Calculated properties

formula; symmetry; theory; remark; result; lab value
Sc3Au11; Immm; r2SCAN; -; "Sc-3d N(EF) per eV per Sc atom 0.96; Au-5d N(EF) per eV per Au atom 0.091"; -
Li2PuI6; P-31m; r²SCAN+rVV10 shifted to the HSE06 gap; -; "n(E ⊥ c) at 589 nm 2.07; RI at 589 nm (along c) 2.10"; -
AgTiO(PO4); C2/c; r2SCAN; -; calculated band gap 1.83 eV; -
CoSO4; Pmn21; r²SCAN+U; -; volume 10.8 A^3/atom; CoSO4 (Pnma): volume = 11.45 Å³/atom (diffraction)
Ba5PtAg2O; Cmc21; r2SCAN; -; volume 36.8 A^3/atom; -
Ca2Pt2Sn; C2/c; r2SCAN; -; "average Bader charge of Ca 1.40 e; average Bader charge of Pt -1.37 e; average Bader charge of Sn -0.06 e"; -
ScNbC; Pmmn; r2SCAN; -; E_form -0.61 eV per atom; -
Rb3Sc2PaTe6; C2/m; r²SCAN+rVV10; -; "occupation n_4p per Rb atom 6.0; occupied Rb 4p band centre relative to EF -12.90 eV; occupation n_3d per Sc atom 1.7; occupied Sc 3d band centre relative to EF -3.14 eV; occupation n_6d per Pa atom 2.5; occupation n_5f per Pa atom 1.9"; -
Pd25Ge9; P-3; r2SCAN; -; density of states at the Fermi level 0.38 per eV per atom; -
TlCl; Pm-3m; r²SCAN+rVV10; -; "modulus of rigidity 13.3 GPa; modulus of elasticity in tension 35.0 GPa; Poisson's ratio (μ) 0.32; mass per unit volume 7.30 g cm⁻³; bulk modulus of elasticity 31.9 GPa; universal anisotropy index A^U 0.01"; shear modulus = 9.3 GPa, Young's modulus = 25 GPa, Poisson's ratio = 0.33, density = 7004 kg/m³ (303 K), bulk modulus = 24 GPa (adiabatic)
CaGa2Al2; P4/nmm; r2SCAN; -; "imaginary dielectric function ε2 (interband only) at 0.5 eV 39; imaginary dielectric function ε2 (interband only) at 0.75 eV 20; imaginary dielectric function ε2 (interband only) at 1 eV 20; imaginary dielectric function ε2 (interband only) at 1.25 eV 17; imaginary dielectric function ε2 (interband only) at 1.5 eV 17; imaginary dielectric function ε2 (interband only) at 2 eV 32"; -
KNa2Tl3I6; C2/m; r²SCAN+rVV10; -; "occupation n_3p per K atom 6.0; centre of gravity of the occupied K 3p states with respect to the top of the valence band -13.07 eV; occupation n_6s per Tl atom 2.0; centre of gravity of the occupied Tl 6s states with respect to the top of the valence band -4.06 eV; occupation n_6p per Tl atom 0.9; occupation n_5p per I atom 5.5"; -
CrFeSb4; P2/m; r2SCAN; -; "absolute local spin moment on Cr including SOC 3.09 μB; absolute local spin moment on Fe including SOC 1.52 μB"; -
Ag4Cl5; P-1; r²SCAN+rVV10; -; "unscreened Drude plasma energy 1.83 eV; smallest principal value of unscreened ħω_p 0.79 eV; lowest plasmon energy 1.54 eV; optical transparency window width ΔE above the plasmon 0.00 eV; solar-weighted absorptance of an optically thick sample 81 %; T_vis of a 10 nm film 92 %"; -
Ag2BiF6; C2/m; r2SCAN; -; "nearest-neighbour Ag–F distance 2.21 Å; nearest-neighbour Bi–F distance 2.32 Å"; -
CrO3; C2/c; r²SCAN+rVV10; -; second-order elastic constant C46 -3.7 GPa; -
CaLaAgAl; F-43m; r2SCAN; -; E_form -0.31 eV per atom; -
Y2ScAl2; P4/mbm; r2SCAN; metallic, and in good metals electrons carry most of the heat; "bulk/shear modulus ratio 1.52; longitudinal wave velocity 5.83 km/s; transverse acoustic velocity 3.45 km/s; average sound speed v_avg 3.82 km/s; Debye temperature 388 K; κph,min 0.82 W/m·K"; -
Sr2AuN; R-3m; HSE06; -; "calculated direct band gap 1.18 eV; calculated fundamental gap including spin–orbit effects 1.07 eV; calculated smallest direct gap including spin–orbit coupling (SOC) 1.07 eV"; -
Y3GeO2; Immm; r2SCAN; -; "electric field gradient (EFG) Vzz at germanium nuclei 5.75 ×10²¹ V/m²; germanium electric field gradient (EFG) asymmetry parameter 0.77; Ge quadrupolar coupling constant CQ (absolute value) 27.3 MHz; frequency of the uppermost Ge NQR line 4.32 MHz; electric field gradient (EFG) Vzz at oxygen nuclei 1.67 ×10²¹ V/m²; oxygen electric field gradient (EFG) asymmetry parameter 0.53"; -
YbGe2VO7; P1; r²SCAN+U; -; "absolute local spin moment on Yb including SOC 0.72 μB; absolute local spin moment on V including SOC 1.43 μB"; -
Y5Ni2Te; I4/mcm; r2SCAN; -; "modulus of rigidity 22.7 GPa; modulus of elasticity in tension 60.9 GPa; Poisson's ratio (μ) 0.34; mass per unit volume 5.84 g cm⁻³; bulk modulus of elasticity 63.9 GPa; universal anisotropy index A^U 0.96"; -
SrAu2Te2; I41/amd; r²SCAN+rVV10; -; electron effective mass m* 0.30 m₀; -
V6Ru5Pt; Immm; r2SCAN; -; "occupation n_3d per V atom 3.8; occupied V 3d band centre relative to EF -2.47 eV; occupation n_4d per Ru atom 7.3; occupied Ru 4d band centre relative to EF -3.24 eV; occupation n_5d per Pt atom 8.8; occupied Pt 5d band centre relative to EF -4.55 eV"; -
BeBr2·H2O; Cmc21; r²SCAN+rVV10; -; "electron effective mass for density of states calculations 0.40 m₀; electron effective density of states (Nc) at 300 K 6.4e+18 cm⁻³; energy separation to the next conduction band 0.69 eV; hole effective mass mh* 1.5 m₀; mh* (DOS) 1.5 m₀; Nv at 300 K 4.7e+19 cm⁻³"; -
Ce4Mn4O11; Pm; r²SCAN+U; -; volume 13.1 A^3/atom; -
Ba4Cu3ScO9; Pm-3n; r2SCAN; -; "second-order elastic constant C11 214 GPa; second-order elastic constant C12 78.1 GPa; second-order elastic constant C44 59.6 GPa"; -
CsMgVO4; P21/m; r²SCAN with spin–orbit coupling; -; "VB spin splitting 0.00 meV; k-linear spin-splitting coefficient of the valence band 0.00 eV Å; spin-orbit-induced spin splitting in the conduction band 0.00 meV; linear spin-splitting coefficient of the conduction band 0.00 eV Å"; -
NaIO3; Pnma; r2SCAN; -; "a-axis hole mass mh,a 1.8 m₀; hole effective mass along the c axis 2.1 m₀; effective hole mass parallel to b 4.9 m₀"; -
C4H4Ag2O4S; P21/c; r²SCAN+rVV10; -; volume 10.8 A^3/atom; volume = 11.30 Å³/atom (296 K, diffraction)
SrCaMg; Pnma; r2SCAN; -; "average Bader charge of Sr 0.99 e; average Bader charge of Ca 0.79 e; average Bader charge of Mg -1.78 e"; -
Li5BiO5; C2/m; r2SCAN; -; electron effective mass m* 0.60 m₀; -